First-principles data

Crystal & Space group & System & Theory & Remark & Result & lab value \\
\hline
Mo2ReS5Se & - & sheet, +1% uniaxial strain along a shortest lattice vector & PBEsol & - & length of lattice vector a 3.175 Å; lattice constant b 16.63 Å; average nearest-neighbour interatomic distance 2.385 Å; z$_{max}$ − z$_{min}$ of the atomic positions 3.226 Å; d$_{min}$(Re–first shell) 2.345 Å; d$_{max}$ from Re to its first coordination shell 2.523 Å & - \\
Rh$_{3}$La & R$\bar{3}$m & under 6 GPa pressure & PBEsol & - & length of lattice vector a 5.216 Å; unit cell dimension c 26.02 Å; mass per unit volume 10.91 g/cm³; average nearest-neighbour interatomic distance 2.702 Å; d$_{min}$(La–first shell) 3.012 Å; d$_{max}$ from La to its first coordination shell 3.626 Å & Rh3La (R-3m) at ambient pressure: a = 5.326, c = 26.46 Å (diffraction) \\
Eu4CoSn & F-43m & - & PBE+U & - & length of lattice vector a 14.51 Å & - \\
Pb$_{3}$Si$_{5}$ & Pmm2 & - & r2SCAN & - & length of lattice vector a 4.059 Å; lattice constant b 4.241 Å; unit cell dimension c 12.48 Å; mass per unit volume 5.890 g/cm³; average nearest-neighbour interatomic distance 2.503 Å; d$_{min}$(Si–first shell) 2.397 Å & - \\
SnSi$_{5}$C$_{4}$Ge$_{2}$ & P3m1 & under uniaxial strain of +1.2% in the [1$\bar{1}$00] direction & PBE & - & length of lattice vector a 3.438 Å; unit cell dimension c 17.37 Å; mass per unit volume 4.256 g/cm³; average nearest-neighbour interatomic distance 1.992 Å; d$_{min}$(Sn–first shell) 2.139 Å; d$_{max}$ from Sn to its first coordination shell 2.142 Å & - \\
Nb$_{2}$Zr$_{4}$C$_{3}$N$_{3}$ & P$\bar{3}$m1 & under uniaxial strain of +1.2% in the [11$\bar{2}$0] direction & PBEsol & - & length of lattice vector a 3.217 Å; unit cell dimension c 15.70 Å; mass per unit volume 7.366 g/cm³; average nearest-neighbour interatomic distance 2.255 Å; d$_{min}$(C–first shell) 2.213 Å; d$_{max}$ from C to its first coordination shell 2.293 Å & - \\
In$_{4}$CuAg & I422 & - & PBE & - & length of lattice vector a 6.855 Å; unit cell dimension c 5.565 Å; mass per unit volume 8.009 g/cm³; average nearest-neighbour interatomic distance 2.883 Å & - \\
SrLi$_{4}$ & P6$_{3}$/mmc & under uniaxial strain of -2.4% in the [0001] direction & PBE & - & length of lattice vector a 10.62 Å; unit cell dimension c 8.307 Å; mass per unit volume 1.415 g/cm³; average nearest-neighbour interatomic distance 3.018 Å; d$_{min}$(Sr–first shell) 3.687 Å; d$_{max}$ from Sr to its first coordination shell 4.371 Å & - \\
CdSiPCl & P3m1 & - & rev-vdW-DF2 & - & length of lattice vector a 4.043 Å; unit cell dimension c 13.59 Å; mass per unit volume 3.573 g/cm³; average nearest-neighbour interatomic distance 2.459 Å & - \\
Mo$_{7}$Ta & C2/m & under 16 GPa pressure & r2SCAN & - & length of lattice vector a 5.404 Å; lattice constant b 8.809 Å; unit cell dimension c 5.388 Å; mass per unit volume 11.71 g/cm³; average nearest-neighbour interatomic distance 2.684 Å; d$_{min}$(Ta–first shell) 2.694 Å & - \\
ZnPbNCl & P3m1 & +1.5% biaxial strain parallel to (0001) & rev-vdW-DF2 & - & length of lattice vector a 3.640 Å; unit cell dimension c 8.111 Å; mass per unit volume 5.745 g/cm³; average nearest-neighbour interatomic distance 2.134 Å; d$_{min}$(Cl–first shell) 2.462 Å; d$_{max}$ from Cl to its first coordination shell 2.462 Å & - \\
YBa2Cu3O7 & Pmmm & +2% uniaxial strain along [100] & PBEsol & - & length of lattice vector a 3.882 Å; lattice constant b 3.836 Å; unit cell dimension c 11.49 Å; mass per unit volume 6.468 g/cm³; average nearest-neighbour interatomic distance 2.082 Å; d$_{min}$(Ba–first shell) 2.739 Å & YBa2Cu3O7 (Pmmm): a = 3.813, b = 3.88, c = 11.633 Å (diffraction, on the paper's own axes); unstrained YBa2Cu3O7 (Pmmm): density 6.38 g/cm³ (300 K, oxygen content 7-y, X-ray density) \\
Cs$_{2}$Ge$_{2}$Br$_{3}$I$_{3}$ & Cm & -2.4% biaxial strain parallel to (001) & PBEsol & - & length of lattice vector a 7.937 Å; lattice constant b 7.889 Å; unit cell dimension c 11.50 Å; mass per unit volume 4.756 g/cm³; average nearest-neighbour interatomic distance 2.913 Å; d$_{min}$(I–first shell) 2.793 Å & - \\
Ti$_{2}$CoLiF$_{11}$ & C2/m & - & PBE+U & - & length of lattice vector a 8.662 Å; lattice constant b 6.417 Å; unit cell dimension c 7.520 Å; β (conventional cell) 116.5 degrees & - \\
Al$_{2}$YGe$_{2}$ & P$\bar{3}$m1 & - & PBE & - & length of lattice vector a 4.285 Å; unit cell dimension c 6.612 Å; mass per unit volume 4.550 g/cm³; average nearest-neighbour interatomic distance 2.644 Å & a = 4.205, c = 6.699 Å (diffraction) \\
ordered Mg$_{0.5}$Zn$_{0.5}$O & C2/m & - & PBEsol & - & length of lattice vector a 9.952 Å; lattice constant b 3.001 Å; unit cell dimension c 8.473 Å; mass per unit volume 5.297 g/cm³; average nearest-neighbour interatomic distance 2.106 Å; β (conventional cell) 115.3 degrees & - \\
TaLi$_{2}$AsO$_{6}$ & R3 & - & PBE & - & length of lattice vector a 5.058 Å; unit cell dimension c 13.30 Å; mass per unit volume 6.183 g/cm³; average nearest-neighbour interatomic distance 1.896 Å & - \\
NiCoRuSi$_{6}$ & I4mm & - & r2SCAN & - & length of lattice vector a 3.773 Å; unit cell dimension c 16.89 Å; mass per unit volume 5.349 g/cm³; average nearest-neighbour interatomic distance 2.319 Å; d$_{min}$(Co–first shell) 2.285 Å; d$_{max}$ from Co to its first coordination shell 2.313 Å & - \\
In$_4$GaAlP$_6$ & #8 & -1.5% strain applied along the [100] axis & PBEsol & - & length of lattice vector a 17.42 Å; lattice constant b 4.071 Å; unit cell dimension c 8.138 Å; mass per unit volume 4.385 g/cm³; average nearest-neighbour interatomic distance 2.454 Å; d$_{min}$(P–first shell) 2.387 Å & - \\
Cu$_{5}$Ni & C2/m & -0.75% biaxial strain parallel to (001) & PBEsol & - & length of lattice vector a 4.306 Å; lattice constant b 7.471 Å; unit cell dimension c 4.349 Å; mass per unit volume 9.441 g/cm³; average nearest-neighbour interatomic distance 2.481 Å; d$_{min}$(Ni–first shell) 2.488 Å & - \\
Sn$_{2}$YKO$_{6}$ & P4/mmm & - & PBE & - & length of lattice vector a 4.059 Å; unit cell dimension c 8.192 Å; mass per unit volume 5.678 g/cm³; average nearest-neighbour interatomic distance 2.194 Å & - \\
BiSbTe3 & - & sheet, -1.5% uniaxial strain in its plane, at right angles to a shortest lattice vector & PBEsol & - & length of lattice vector a 4.294 Å; lattice constant b 7.326 Å; average nearest-neighbour interatomic distance 3.013 Å; z$_{max}$ − z$_{min}$ of the atomic positions 7.506 Å; d$_{min}$(Te–first shell) 2.945 Å; d$_{max}$ from Te to its first coordination shell 3.197 Å & - \\
Au2ZnGeS4 & I-42m & at 1.5 GPa & PBEsol & - & length of lattice vector a 5.331 Å; mass per unit volume 6.677 g/cm³; average nearest-neighbour interatomic distance 2.320 Å; d$_{min}$(S–first shell) 2.263 Å; d$_{max}$ from S to its first coordination shell 2.456 Å; ΔV/V -1.839 % & - \\
Ag2Cu2Cl3Br & Pmm2 & - & PBE & - & length of lattice vector a 3.720 Å; lattice constant b 5.618 Å; unit cell dimension c 7.777 Å; mass per unit volume 5.405 g/cm³; average nearest-neighbour interatomic distance 2.608 Å & - \\
Sn$_{4}$ZnCdO$_{10}$ & Amm2 & - & r2SCAN & - & length of lattice vector a 10.54 Å; lattice constant b 3.939 Å; unit cell dimension c 10.53 Å; mass per unit volume 6.172 g/cm³; average nearest-neighbour interatomic distance 2.030 Å; d$_{min}$(Cd–first shell) 2.145 Å & - \\
VNb$_{2}$N$_{3}$ & P$\bar{6}$m2 & - & r2SCAN & - & length of lattice vector a 2.893 Å; unit cell dimension c 16.79 Å; mass per unit volume 7.609 g/cm³; average nearest-neighbour interatomic distance 2.170 Å; d$_{min}$(Nb–first shell) 2.208 Å; d$_{max}$ from Nb to its first coordination shell 2.215 Å & - \\
Ni$_{2}$FeMn & C2/m & under uniaxial strain of +2% in the [100] direction & PBE & not the ground state & length of lattice vector a 8.573 Å; lattice constant b 2.507 Å; unit cell dimension c 4.322 Å; mass per unit volume 8.305 g/cm³; average nearest-neighbour interatomic distance 2.494 Å; d$_{min}$(Mn–first shell) 2.498 Å & - \\
PbGePBr & Pmn2$_{1}$ & -1% biaxial strain parallel to (010) & rev-vdW-DF2 & - & length of lattice vector a 3.832 Å; lattice constant b 11.54 Å; unit cell dimension c 4.573 Å; mass per unit volume 6.415 g/cm³; average nearest-neighbour interatomic distance 2.654 Å; d$_{min}$(P–first shell) 2.387 Å & - \\
TaCr$_{3}$CN$_{3}$ & P3m1 & - & PBEsol & - & length of lattice vector a 2.761 Å; unit cell dimension c 10.56 Å; mass per unit volume 9.311 g/cm³; average nearest-neighbour interatomic distance 2.038 Å; d$_{min}$(N–first shell) 2.014 Å; d$_{max}$ from N to its first coordination shell 2.187 Å & - \\
ordered In$_{0.5}$Ga$_{1.5}$O$_{3}$ & Cm & - & PBE & - & length of lattice vector a 12.80 Å; lattice constant b 3.177 Å; unit cell dimension c 6.010 Å; mass per unit volume 5.851 g/cm³; average nearest-neighbour interatomic distance 1.910 Å; β (conventional cell) 102.9 degrees & - \\
ordered Sn$_{0.5}$Ge$_{0.5}$O & P4/nmm & +1.5% biaxial strain parallel to (001) & rev-vdW-DF2 & - & length of lattice vector a 3.785 Å; unit cell dimension c 9.143 Å; mass per unit volume 5.662 g/cm³; average nearest-neighbour interatomic distance 2.179 Å; d$_{min}$(O–first shell) 2.126 Å; d$_{max}$ from O to its first coordination shell 2.233 Å & - \\
ordered Sr$_{0.5}$Ca$_{0.5}$ & P4/mmm & - & PBEsol & - & length of lattice vector a 4.045 Å; unit cell dimension c 5.628 Å; mass per unit volume 2.303 g/cm³; average nearest-neighbour interatomic distance 4.012 Å & - \\